Ag2PdO2 in C2/m, Li substituting for Pd, 1 in 7 / PBE / cell parameter a 5.437 Å / lattice parameter b 10.22 Å / c-axis length 3.036 Å / doped-site bond distance d_avg, averaged over the 4 nearest neighbours 2.076 Å / relative change in volume per atom -1.581 %
WTi3CN in Imm2 / PBE / cell parameter a 4.144 Å / lattice parameter b 4.284 Å / c-axis length 8.707 Å
Ga13C2 in R-3m / PBEsol / cell parameter a 7.603 Å / c-axis length 17.86 Å
PtSSe in C2/m, Sb substituting for Pt (next to 2 S and 4 Se), 8.33% Sb / PBE+D3(BJ) / cell parameter a 11.73 Å / lattice parameter b 3.668 Å / c-axis length 6.355 Å / doped-site bond distance d_avg, averaged over the 6 nearest neighbours 2.626 Å / relative change in volume per atom 2.952 %
Ni7Pd2Fe2Mn in Pm, Al substituting for Ni (Al_Ni) (site 5 of 7), 7.14% Al-doped / PBE / cell parameter a 5.223 Å / lattice parameter b 3.588 Å / c-axis length 8.234 Å / doped-site bond distance d_avg, averaged over the 12 nearest neighbours 2.597 Å / relative change in volume per atom 0.981 %
MgCdZn4O6 in Pmm2 / PBEsol / cell parameter a 3.274 Å / lattice parameter b 9.909 Å / c-axis length 4.616 Å
ordered Zr0.25Ti0.75O2 in Pm / r2SCAN / cell parameter a 6.040 Å / lattice parameter b 3.800 Å / c-axis length 9.193 Å
CoNiCuSn in P21/m / PBE / cell parameter a 4.714 Å / lattice parameter b 4.276 Å / c-axis length 5.350 Å / density 9.239 g cm⁻³ / ⟨d_NN⟩ 2.570 Å / angle β between the conventional lattice vectors a and c 91.25 °
In2SbBi, Si substituting for Bi (Si_Bi) (site 2 of 3) in a sheet, 1 of 6 replaced / PBEsol / cell parameter a 4.738 Å / thickness t measured between outermost atomic centres 13.42 Å / doped-site bond distance d_avg, averaged over the 4 nearest neighbours 2.829 Å / per-atom area change ΔA/A_0 -1.344 %
rock-salt MgS in Fm-3m / PBE / cell parameter a 5.223 Å; vs experiment: a = 5.191 Å (NaCl type)
RuMo2TiN2 in Imm2 / PBEsol / cell parameter a 4.173 Å / lattice parameter b 4.179 Å / c-axis length 7.938 Å
orthorhombic PdSe2 / rVV10 / cell parameter a 6.335 Å / lattice parameter b 6.337 Å / c-axis length 6.336 Å; vs experiment: a = 5.77, b = 5.91, c = 7.73 Å (orthorhombic puckered pentagonal layered, single crystal, 300 K, Pbca setting, single-crystal X-ray diffraction, on the paper's own axes)
alpha-cristobalite SiO2 in P41212, Ga substituting for Si, 12.5% Ga / PBE / cell parameter a 5.183 Å / c-axis length 7.161 Å / doped-site bond distance d_avg, averaged over the 4 nearest neighbours 1.833 Å / relative change in volume per atom 4.350 %
2H-SnS2, I substituting for S (I_S), doped at 1 in 18, biaxially strained by +1.6% in the (0001) plane / PBE+D3(BJ) / cell parameter a 3.728 Å / c-axis length 5.979 Å / doped-site bond distance d_avg, averaged over the 3 nearest neighbours 3.002 Å / relative change in volume per atom 4.615 %
cuprite Cu2O, Mn substituting for Cu (Mn_Cu), 1 of 16 replaced / PBEsol / cell parameter a 4.246 Å / doped-site bond distance d_avg, averaged over the 2 nearest neighbours 1.877 Å / relative change in volume per atom 0.901 %
PdPtSi2 in Pmn2_1 / PBE / cell parameter a 3.563 Å / lattice parameter b 5.631 Å / c-axis length 6.086 Å / density 9.728 g cm⁻³ / ⟨d_NN⟩ 2.449 Å / shortest interatomic distance 2.439 Å
Ga5AlTe5Se, free-standing 2D crystal / PBE / cell parameter a 4.092 Å / lattice parameter b 11.97 Å / ⟨d_NN⟩ 2.558 Å / thickness t measured between outermost atomic centres 5.347 Å / mean bond length at the Al site for 4-fold coordination 2.575 Å
NaBiSeTe in R3m / PBE / cell parameter a 4.362 Å / c-axis length 22.20 Å / density 5.972 g cm⁻³ / ⟨d_NN⟩ 3.050 Å / shortest interatomic distance 3.015 Å
rhombohedral Bi2Se3 in R-3m, Cl substituting for Se (3-fold site), under -1% of biaxial strain in the (0001) plane, 16.7% Cl / PBE+D3(BJ) / cell parameter a 4.104 Å / c-axis length 29.00 Å / doped-site bond distance d_avg, averaged over the 3 nearest neighbours 2.903 Å / relative change in volume per atom 1.329 %
BiSbTe3 in R3m / PBE+D3(BJ) / cell parameter a 4.323 Å / c-axis length 29.96 Å / density 7.332 g cm⁻³ / ⟨d_NN⟩ 3.058 Å / average layer-to-layer distance 9.986 Å
RuSi in P2_12_12_1, with +1.5% equibiaxial strain applied parallel to (001) / PBEsol / cell parameter a 4.618 Å / lattice parameter b 4.760 Å / c-axis length 4.760 Å
WMo3Se2Te6 in P3m1, S substituting for Se (next to 3 W), 1 in 6 / rev-vdW-DF2 / cell parameter a 3.469 Å / c-axis length 27.64 Å / doped-site bond distance d_avg, averaged over the 3 nearest neighbours 2.442 Å / relative change in volume per atom -0.421 %
HgCa in Cmmm, with +1% equibiaxial strain applied parallel to (110) / PBEsol / cell parameter a 5.227 Å / lattice parameter b 5.312 Å / c-axis length 3.756 Å
V5B2Si in Fmmm / r2SCAN / cell parameter a 8.135 Å / lattice parameter b 8.137 Å / c-axis length 10.70 Å